Simulation summary

Formula  Space group  Case  Functional  Calculated smallest direct gap [eV]  observed
GeHgLi2O4  C2221  -  DFT-PBEsol  1.525  -
SnSiS2Se2  C2  +4.5% biaxial strain in the (001) plane  HSE06@PBE  2.646  -
rock-salt MgSe  Fm-3m  -  GW (G₀W₀@PBE)  3.903  MgSe (zinc blende, F-43m): band gap 4.05 eV (300 K)
O4SnZr  Cmmm  (010) in-plane biaxial strain of -2%  DFT-HSE06  4.190  -
cubic GeTe  Fm-3m  -  rev-vdW-DF2  0.486  -
MoSe2  -  atomically thin sheet, at the lattice parameters of MoS2  HSE06@PBE  2.583  -
Li2MgO8P2Pb  P-3  ε_[11-20] = +1.6%, uniaxial  DFT (LDA)  4.645  -
Al3Ga2InN6  Pm  -  HSE06@PBE  3.079  -
AgAsO2  C2  ε_[001] = +1.5%, uniaxial  rSCAN  2.782  -
W2S3Te  Pmc21  -3.6% uniaxial strain along [100]  GW (G₀W₀@PBEsol)  1.429  -
cubic BaCl2  Fm-3m  -  GW (G₀W₀@PBE)  7.875  -
KO3Ta  Pm-3m  ε_[111] = -1.5%, uniaxial  HSE06@PBE  4.393  unstrained KO3Ta (Pm-3m): smallest direct gap 4.15 eV (295 K, spectroscopic ellipsometry)